DFT results

| Crystal | Symmetry | Case | Method | Remark | Result | experiment |
|---|---|---|---|---|---|---|
| TiGeO₄ | Pmma, No. 51 | superlattice with 2/2 periodicity | r2SCAN | - | mean κ_lat (T = 300 K) 15.14 W/m-K; average lattice thermal conductivity of the isotopically pure crystal at 300 K 15.35 W/m-K | - |
| Al₃BN₃P | P3m1, No. 156 | - | PET-OMAD-S (machine-learned potential) | - | mean κ_lat (T = 300 K) 184.8 W/m-K; lattice thermal conductivity perpendicular to the c axis at 300 K 216.2 W/m-K; lattice thermal conductivity parallel to c (300 K) 121.9 W/m-K; average lattice thermal conductivity of the isotopically pure crystal at 300 K 187.1 W/m-K | - |
| orthorhombic SiSe2 | Ibam | at 1 GPa | PET-MAD-S 1.6+D3(BJ) (machine-learned potential) | - | mean κ_lat (T = 300 K) 4.644 W/m-K; average lattice thermal conductivity of the isotopically pure crystal at 300 K 4.827 W/m-K | - |
| ZrOSe | P4/nmm | - | PET-MAD-S 1.6 (machine-learned potential) | - | mean κ_lat (T = 300 K) 10.90 W/m-K; lattice thermal conductivity perpendicular to the c axis at 300 K 12.96 W/m-K; lattice thermal conductivity parallel to c (300 K) 6.794 W/m-K; average lattice thermal conductivity of the isotopically pure crystal at 300 K 11.53 W/m-K | - |
| Cu2ZnSnSe2S2 | P-421m | 2 + 2 superlattice | PBEsol | - | mean κ_lat (T = 300 K) 7.868 W/m-K; lattice thermal conductivity perpendicular to the c axis at 300 K 8.358 W/m-K; lattice thermal conductivity parallel to c (300 K) 6.887 W/m-K; average lattice thermal conductivity of the isotopically pure crystal at 300 K 7.981 W/m-K | - |
| B₂AsP | P3m1, No. 156 | superlattice with 4/4 periodicity | PET-MAD-S 1.6 (machine-learned potential) | - | mean κ_lat (T = 300 K) 303.2 W/m-K; lattice thermal conductivity perpendicular to the c axis at 300 K 406.9 W/m-K; lattice thermal conductivity parallel to c (300 K) 95.60 W/m-K; average lattice thermal conductivity of the isotopically pure crystal at 300 K 324.1 W/m-K | - |
| Na₄ZnSb₂ | R3̄m, No. 166 | - | r2SCAN | - | mean κ_lat (T = 300 K) 1.565 W/m-K; lattice thermal conductivity perpendicular to the c axis at 300 K 1.635 W/m-K; lattice thermal conductivity parallel to c (300 K) 1.424 W/m-K; average lattice thermal conductivity of the isotopically pure crystal at 300 K 1.568 W/m-K | - |
| PbSn | Pmna, No. 53 | - | PET-OMAD-S (machine-learned potential) | metallic, and in good metals electrons carry most of the heat; the lattice part leaves out scattering by electrons, so may be too high | mean κ_lat (T = 300 K) 1.223 W/m-K; average lattice thermal conductivity of the isotopically pure crystal at 300 K 1.226 W/m-K | - |
| Mg₃ZnO₄ | I4̄2m, No. 121 | - | r2SCAN | - | mean κ_lat (T = 300 K) 36.07 W/m-K; lattice thermal conductivity perpendicular to the c axis at 300 K 37.13 W/m-K; lattice thermal conductivity parallel to c (300 K) 33.97 W/m-K; average lattice thermal conductivity of the isotopically pure crystal at 300 K 38.75 W/m-K | - |
| cubic indium mononitride | - | - | r2SCAN | - | mean κ_lat (T = 300 K) 117.9 W/m-K; average lattice thermal conductivity of the isotopically pure crystal at 300 K 119.4 W/m-K | InN (P63mc): thermal conductivity 120 W/(m K) (295 K) |
| MgS₂ | Pa3̄, No. 205 | -2% equibiaxial strain in (001) | PET-OMAD-S (machine-learned potential) | - | mean κ_lat (T = 300 K) 9.625 W/m-K; average lattice thermal conductivity of the isotopically pure crystal at 300 K 9.794 W/m-K | - |
| polar orthorhombic hafnium(IV) oxide | Pca2₁, No. 29 | - | PET-MAD-S 1.6 (machine-learned potential) | - | mean κ_lat (T = 300 K) 10.66 W/m-K; average lattice thermal conductivity of the isotopically pure crystal at 300 K 10.70 W/m-K | HfO2 (phase not stated): thermal conductivity 1.1 W/(m K) (298 K) |
| Cd₂Hg₃Zn₃Te₈ | P3m1, No. 156 | - | PET-MAD-S 1.6 (machine-learned potential) | - | mean κ_lat (T = 300 K) 1.603 W/m-K; lattice thermal conductivity perpendicular to the c axis at 300 K 1.768 W/m-K; lattice thermal conductivity parallel to c (300 K) 1.276 W/m-K; average lattice thermal conductivity of the isotopically pure crystal at 300 K 1.623 W/m-K | - |
| InAlPAs | P3m1 | at 3 GPa | PET-MAD-S 1.6 (machine-learned potential) | - | mean κ_lat (T = 300 K) 33.76 W/m-K; lattice thermal conductivity perpendicular to the c axis at 300 K 36.43 W/m-K; lattice thermal conductivity parallel to c (300 K) 28.42 W/m-K; average lattice thermal conductivity of the isotopically pure crystal at 300 K 33.85 W/m-K | - |
| NaInSe₂ | P3̄m1, No. 164 | - | PET-OMat-S (machine-learned potential) | - | mean κ_lat (T = 300 K) 1.425 W/m-K; lattice thermal conductivity perpendicular to the c axis at 300 K 1.689 W/m-K; lattice thermal conductivity parallel to c (300 K) 0.896 W/m-K; average lattice thermal conductivity of the isotopically pure crystal at 300 K 1.429 W/m-K | - |
| MgZnO₂ | P4/nmm, No. 129 | +1.5% uniaxial deformation along [100] | r2SCAN | - | mean κ_lat (T = 300 K) 13.78 W/m-K; lattice thermal conductivity perpendicular to the c axis at 300 K 15.06 W/m-K; lattice thermal conductivity parallel to c (300 K) 11.23 W/m-K; average lattice thermal conductivity of the isotopically pure crystal at 300 K 14.00 W/m-K | - |
| In₃Ga₅Sb₈ | I4̄m2, No. 119 | - | PET-OMat-S (machine-learned potential) | - | mean κ_lat (T = 300 K) 8.767 W/m-K; lattice thermal conductivity perpendicular to the c axis at 300 K 8.732 W/m-K; lattice thermal conductivity parallel to c (300 K) 8.837 W/m-K; average lattice thermal conductivity of the isotopically pure crystal at 300 K 8.833 W/m-K | - |
| Cd4SeTe3 | P-4m2 | - | PET-MAD-S 1.6 (machine-learned potential) | - | mean κ_lat (T = 300 K) 4.157 W/m-K; lattice thermal conductivity perpendicular to the c axis at 300 K 4.230 W/m-K; lattice thermal conductivity parallel to c (300 K) 4.012 W/m-K; average lattice thermal conductivity of the isotopically pure crystal at 300 K 4.221 W/m-K | - |
| BeZn3Se4 | P-43m | - | PET-OMAD-S (machine-learned potential) | - | mean κ_lat (T = 300 K) 15.88 W/m-K; average lattice thermal conductivity of the isotopically pure crystal at 300 K 17.09 W/m-K | - |
| InAl₃Sb₄ | P4̄3m, No. 215 | - | PET-OMat-S (machine-learned potential) | - | mean κ_lat (T = 300 K) 15.71 W/m-K; average lattice thermal conductivity of the isotopically pure crystal at 300 K 15.86 W/m-K | - |
| chalcopyrite zinc silicon diphosphide | - | - | r2SCAN | - | mean κ_lat (T = 300 K) 26.86 W/m-K; lattice thermal conductivity perpendicular to the c axis at 300 K 26.07 W/m-K; lattice thermal conductivity parallel to c (300 K) 28.44 W/m-K; average lattice thermal conductivity of the isotopically pure crystal at 300 K 27.90 W/m-K | - |
| silver aluminium diselenide | P4̄m2, No. 115 | +1.5% equibiaxial strain in (001) | r2SCAN | doubtful: two programs disagree under PBEsol | mean κ_lat (T = 300 K) 1.841 W/m-K; lattice thermal conductivity perpendicular to the c axis at 300 K 2.218 W/m-K; average lattice thermal conductivity of the isotopically pure crystal at 300 K 1.851 W/m-K | - |
| Pb4CdSTe4 | R3m | - | PET-OMAD-S (machine-learned potential) | doubtful | mean κ_lat (T = 300 K) 0.885 W/m-K; lattice thermal conductivity perpendicular to the c axis at 300 K 0.846 W/m-K; lattice thermal conductivity parallel to c (300 K) 0.963 W/m-K; average lattice thermal conductivity of the isotopically pure crystal at 300 K 0.886 W/m-K | - |
| AlGaN2 | Pmc21 | - | PBEsol | - | mean κ_lat (T = 300 K) 126.8 W/m-K; average lattice thermal conductivity of the isotopically pure crystal at 300 K 133.6 W/m-K | - |
| MgZn₂Se₃ | I4̄m2, No. 119 | -1% equibiaxial strain in (001) | r2SCAN | - | mean κ_lat (T = 300 K) 13.37 W/m-K; lattice thermal conductivity perpendicular to the c axis at 300 K 14.91 W/m-K; average lattice thermal conductivity of the isotopically pure crystal at 300 K 14.07 W/m-K | unstrained MgZn2Se3 (alloy, P63mc): thermal conductivity 2.287 W/(m K) (295 K, photopyroelectric calorimetry) |
| MgZn₂As₂ | P3̄m1, No. 164 | - | r2SCAN | doubtful | mean κ_lat (T = 300 K) 2.480 W/m-K; lattice thermal conductivity perpendicular to the c axis at 300 K 2.703 W/m-K; average lattice thermal conductivity of the isotopically pure crystal at 300 K 2.492 W/m-K | - |
| AlB2N3 | I-4m2 | +1% biaxial strain in the (001) plane | PET-OMat-S (machine-learned potential) | - | mean κ_lat (T = 300 K) 141.2 W/m-K; lattice thermal conductivity perpendicular to the c axis at 300 K 165.1 W/m-K; average lattice thermal conductivity of the isotopically pure crystal at 300 K 150.6 W/m-K | - |
| MgCd₃Te₄ | R3m, No. 160 | - | PET-MAD-S 1.6 (machine-learned potential) | - | mean κ_lat (T = 300 K) 4.621 W/m-K; lattice thermal conductivity perpendicular to the c axis at 300 K 5.102 W/m-K; average lattice thermal conductivity of the isotopically pure crystal at 300 K 4.705 W/m-K | - |
| chalcopyrite copper aluminium disulphide | I4̄2d, No. 122 | under 4 GPa | PET-MAD-S 1.6 (machine-learned potential) | - | mean κ_lat (T = 300 K) 5.816 W/m-K; lattice thermal conductivity perpendicular to the c axis at 300 K 5.883 W/m-K; lattice thermal conductivity parallel to c (300 K) 5.681 W/m-K; average lattice thermal conductivity of the isotopically pure crystal at 300 K 5.843 W/m-K | - |
| Cd8SSe7 | P3m1 | - | PET-OMAD-S (machine-learned potential) | - | mean κ_lat (T = 300 K) 5.721 W/m-K; lattice thermal conductivity perpendicular to the c axis at 300 K 5.824 W/m-K; lattice thermal conductivity parallel to c (300 K) 5.514 W/m-K; average lattice thermal conductivity of the isotopically pure crystal at 300 K 5.839 W/m-K | - |
| InAl₃P₄ | Amm2, No. 38 | - | PET-MAD-S 1.6+D3(BJ) (machine-learned potential) | - | mean κ_lat (T = 300 K) 36.18 W/m-K; average lattice thermal conductivity of the isotopically pure crystal at 300 K 36.26 W/m-K | - |
| Cd₂SeS | P3m1, No. 156 | superlattice with 3/3 periodicity | PET-MAD-S 1.6+D3(BJ) (machine-learned potential) | doubtful: the k-mesh, or the interpolation on it, may be too coarse | mean κ_lat (T = 300 K) 4.479 W/m-K; lattice thermal conductivity parallel to c (300 K) 4.072 W/m-K; average lattice thermal conductivity of the isotopically pure crystal at 300 K 4.595 W/m-K | - |